{"compound": "simple cubic As", "method": "PET-OMat-S (machine-learned potential)", "average volume per atom [Å^3/atom]": 20.4, "measured": "As (R-3m): volume 21.30 Å³/atom (4 K, diffraction)"}
{"compound": "Ge2SbScTe5", "space_group": "P3m1", "method": "rVV10", "average volume per atom [Å^3/atom]": 30.5}